First-principles data

LiScPb2O6 (R3, no. 146) was studied in MACE-MPA-0 (machine-learned potential), where its polycrystalline shear modulus in the Voigt-Reuss-Hill approximation equals 51.55 GPa, its Young's modulus (Voigt–Reuss–Hill average) equals 129.6 GPa, its elastic stiffness c11 equals 164.7 GPa, its elastic stiffness c12 equals 62.59 GPa, its elastic stiffness c13 equals 47.92 GPa and its elastic stiffness c33 equals 156.0 GPa.
Within DFT (r2SCAN), tetragonal TlInTe2 (I4/mcm) is found to have a polycrystalline shear modulus in the Voigt-Reuss-Hill approximation of 13.07 GPa, a Young's modulus (Voigt–Reuss–Hill average) of 32.99 GPa, an elastic stiffness c11 of 34.44 GPa, an elastic stiffness c12 of 15.71 GPa and an elastic stiffness c13 of 13.00 GPa.
MoPt4Ni3 (I4/mmm, no. 139) was studied in PET-OMat-S (machine-learned potential), where its polycrystalline shear modulus in the Voigt-Reuss-Hill approximation equals 89.77 GPa, its Young's modulus (Voigt–Reuss–Hill average) equals 237.8 GPa, its elastic stiffness c11 equals 312.6 GPa, its elastic stiffness c12 equals 195.9 GPa, its elastic stiffness c13 equals 180.8 GPa and its elastic stiffness c33 equals 297.3 GPa.
Within DFT (r2SCAN), KCuF6 (R-3, no. 148) is found to have a polycrystalline shear modulus in the Voigt-Reuss-Hill approximation of 9.54 GPa, a Young's modulus (Voigt–Reuss–Hill average) of 25.02 GPa, an elastic stiffness c11 of 38.52 GPa, an elastic stiffness c12 of 14.03 GPa, an elastic stiffness c13 of 10.55 GPa and an elastic stiffness c33 of 51.95 GPa.
Within SevenNet-0 (machine-learned potential), CaIn (Pm-3m, no. 221) (constrained to the CaLi lattice) is found to have a polycrystalline shear modulus in the Voigt-Reuss-Hill approximation of 7.36 GPa, a Young's modulus (Voigt–Reuss–Hill average) of 20.05 GPa, an elastic stiffness c11 of 29.39 GPa, an elastic stiffness c12 of 21.46 GPa, an elastic stiffness c44 of 11.14 GPa and a ν_VRH of 0.361.
SrNiPdSn (P-6m2, no. 187) was studied in SevenNet-0 (machine-learned potential), where its polycrystalline shear modulus in the Voigt-Reuss-Hill approximation equals 24.74 GPa, its Young's modulus (Voigt–Reuss–Hill average) equals 63.42 GPa, its elastic stiffness c11 equals 121.5 GPa, its elastic stiffness c12 equals 52.01 GPa, its elastic stiffness c13 equals 24.14 GPa and its elastic stiffness c33 equals 49.22 GPa.
Within SevenNet-0 (machine-learned potential), Rb2AgHoF6 (P4/mmm, no. 123) is found to have a polycrystalline shear modulus in the Voigt-Reuss-Hill approximation of 13.91 GPa, a Young's modulus (Voigt–Reuss–Hill average) of 36.77 GPa, a frequency of the highest optical mode at Γ in the computed cell of 511.6 cm-1, a total-energy difference E − E(ordered I4/m) of 42.65 meV atom⁻¹, a ν_VRH of 0.322 and a longitudinal sound speed in the polycrystalline material of 3.401 km s⁻¹.
Within PET-OMat-S (machine-learned potential), Hf2Mn2N (Cmmm) (on the lattice of Hf2Ti2N) is found to have a polycrystalline shear modulus in the Voigt-Reuss-Hill approximation of 61.35 GPa, a Young's modulus (Voigt–Reuss–Hill average) of 145.4 GPa, a ν_VRH of 0.185, a longitudinal sound speed in the polycrystalline material of 4.067 km s⁻¹, a transverse wave speed cT in a polycrystalline solid of 2.528 km s⁻¹ and a Debye temperature from elastic wave velocities of 325.0 K.
Within MACE-MPA-0 (machine-learned potential), ZrTaTi6 (Amm2, no. 38) is found to have a polycrystalline shear modulus in the Voigt-Reuss-Hill approximation of 20.78 GPa, a Young's modulus (Voigt–Reuss–Hill average) of 59.27 GPa, a ν_VRH of 0.426, a longitudinal sound speed in the polycrystalline material of 5.010 km s⁻¹, a transverse wave speed cT in a polycrystalline solid of 1.793 km s⁻¹ and a Debye temperature from elastic wave velocities of 231.6 K.
Within EAM (force field), TiMo4Al (C2/m, no. 12) is found to have a polycrystalline shear modulus in the Voigt-Reuss-Hill approximation of 81.96 GPa, a Young's modulus (Voigt–Reuss–Hill average) of 212.2 GPa, a ν_VRH of 0.294, a longitudinal sound speed in the polycrystalline material of 5.978 km s⁻¹, a transverse wave speed cT in a polycrystalline solid of 3.227 km s⁻¹ and a Debye temperature from elastic wave velocities of 424.4 K.
Ru3RhCo3 (R3m) was studied in MACE-MPA-0 (machine-learned potential), where its polycrystalline shear modulus in the Voigt-Reuss-Hill approximation equals 141.3 GPa, its Young's modulus (Voigt–Reuss–Hill average) equals 357.6 GPa, its elastic stiffness c11 equals 490.0 GPa, its elastic stiffness c12 equals 180.4 GPa, its elastic stiffness c13 equals 127.7 GPa and its elastic stiffness c33 equals 446.0 GPa.
Within DFT-PBEsol, ScSiO (R-3m, no. 166) is found to have a polycrystalline shear modulus in the Voigt-Reuss-Hill approximation of 71.76 GPa, a Young's modulus (Voigt–Reuss–Hill average) of 180.3 GPa, an elastic stiffness c11 of 221.8 GPa, an elastic stiffness c12 of 90.48 GPa, an elastic stiffness c13 of 74.22 GPa and an elastic stiffness c33 of 193.7 GPa.
Within MACE-MPA-0+D3(BJ) (machine-learned potential), Li2MgCdSb2 (P-4m2) (on the lattice of Li2MgCdBi2) is found to have a polycrystalline shear modulus in the Voigt-Reuss-Hill approximation of 11.86 GPa, a Young's modulus (Voigt–Reuss–Hill average) of 31.34 GPa, an elastic stiffness c11 of 45.26 GPa, an elastic stiffness c12 of 20.27 GPa, an elastic stiffness c13 of 22.30 GPa and an elastic stiffness c33 of 43.26 GPa.
Within SevenNet-l3i5 (machine-learned potential), AuCd4 (I4/m, no. 87) (constrained to the AuAg4 lattice) is found to have a polycrystalline shear modulus in the Voigt-Reuss-Hill approximation of 14.80 GPa, a Young's modulus (Voigt–Reuss–Hill average) of 42.86 GPa, an elastic stiffness c11 of 160.3 GPa, an elastic stiffness c12 of 128.8 GPa, an elastic stiffness c13 of 125.4 GPa and an elastic stiffness c33 of 156.8 GPa.
CuScTe2 (Pm, no. 6) (constrained to the CuAlTe2 lattice) was studied in rev-vdW-DF2, where its polycrystalline shear modulus in the Voigt-Reuss-Hill approximation equals 18.18 GPa, its Young's modulus (Voigt–Reuss–Hill average) equals 46.73 GPa and its ν_VRH equals 0.285.
Within DFT-PBEsol, TiPtSi (Pnma, no. 62) is found to have a polycrystalline shear modulus in the Voigt-Reuss-Hill approximation of 105.0 GPa, a Young's modulus (Voigt–Reuss–Hill average) of 269.2 GPa, a ν_VRH of 0.282, a longitudinal sound speed in the polycrystalline material of 5.791 km s⁻¹, a transverse wave speed cT in a polycrystalline solid of 3.190 km s⁻¹ and a Debye temperature from elastic wave velocities of 433.6 K.
La3Zr3Pd8 (R3, no. 146) was studied in PET-OMAD-S (machine-learned potential), where its polycrystalline shear modulus in the Voigt-Reuss-Hill approximation equals 11.08 GPa, its Young's modulus (Voigt–Reuss–Hill average) equals 32.00 GPa, its elastic stiffness c11 equals 111.5 GPa, its elastic stiffness c12 equals 93.07 GPa, its elastic stiffness c13 equals 73.70 GPa and its elastic stiffness c33 equals 145.2 GPa.
Within DFT-PBEsol, Sr2ZrSnO6 (C2/m, no. 12) (constrained to the Sr2ZrTiO6 lattice) is found to have a polycrystalline shear modulus in the Voigt-Reuss-Hill approximation of 72.71 GPa, a Young's modulus (Voigt–Reuss–Hill average) of 194.7 GPa, a ν_VRH of 0.339, a longitudinal sound speed in the polycrystalline material of 6.898 km s⁻¹ and a transverse wave speed cT in a polycrystalline solid of 3.403 km s⁻¹.
Within PET-OMAD-S (machine-learned potential), MgCu2HfSe4 (I-4, no. 82) is found to have a polycrystalline shear modulus in the Voigt-Reuss-Hill approximation of 13.78 GPa, a Young's modulus (Voigt–Reuss–Hill average) of 38.51 GPa, an elastic stiffness c11 of 74.75 GPa, an elastic stiffness c12 of 54.59 GPa, an elastic stiffness c13 of 56.56 GPa and an elastic stiffness c33 of 75.84 GPa.
Within DFT (r2SCAN), CaSnO3 (R-3) is found to have a polycrystalline shear modulus in the Voigt-Reuss-Hill approximation of 61.70 GPa, a Young's modulus (Voigt–Reuss–Hill average) of 161.1 GPa, an elastic stiffness c11 of 253.7 GPa, an elastic stiffness c12 of 127.4 GPa and an elastic stiffness c13 of 82.02 GPa. As measured, CaSnO3 (Pnma) has a shear modulus of 88 GPa (powder, ultrasonic interferometry).
Within MACE-MPA-0 (machine-learned potential), RuNiCo6 (Pmm2, no. 25) is found to have a polycrystalline shear modulus in the Voigt-Reuss-Hill approximation of 97.66 GPa, a Young's modulus (Voigt–Reuss–Hill average) of 253.9 GPa, a ν_VRH of 0.300, a longitudinal sound speed in the polycrystalline material of 6.025 km s⁻¹, a transverse wave speed cT in a polycrystalline solid of 3.221 km s⁻¹ and a Debye temperature from elastic wave velocities of 477.1 K.
Within DFT (r2SCAN), Mg3Hg3Se5Te (P3m1, no. 156) (constrained to the Cd3Hg3Se5Te lattice) is found to have a polycrystalline shear modulus in the Voigt-Reuss-Hill approximation of 15.52 GPa, a Young's modulus (Voigt–Reuss–Hill average) of 41.05 GPa, an elastic stiffness c11 of 64.44 GPa, an elastic stiffness c12 of 29.18 GPa, an elastic stiffness c13 of 23.43 GPa and an elastic stiffness c33 of 67.13 GPa.
SrYF5 (P4/mmm, no. 123) was studied in SevenNet-0+D3(BJ) (machine-learned potential), where its polycrystalline shear modulus in the Voigt-Reuss-Hill approximation equals 46.29 GPa, its Young's modulus (Voigt–Reuss–Hill average) equals 118.5 GPa, its elastic stiffness c11 equals 184.6 GPa, its elastic stiffness c12 equals 55.90 GPa, its elastic stiffness c13 equals 61.50 GPa and its elastic stiffness c33 equals 105.6 GPa.
Within EAM (force field), Pt4PdNi5 (P4/mmm) is found to have a polycrystalline shear modulus in the Voigt-Reuss-Hill approximation of 56.35 GPa, a Young's modulus (Voigt–Reuss–Hill average) of 154.6 GPa, an elastic stiffness c11 of 285.7 GPa, an elastic stiffness c12 of 140.5 GPa, an elastic stiffness c13 of 182.4 GPa and an elastic stiffness c33 of 227.9 GPa.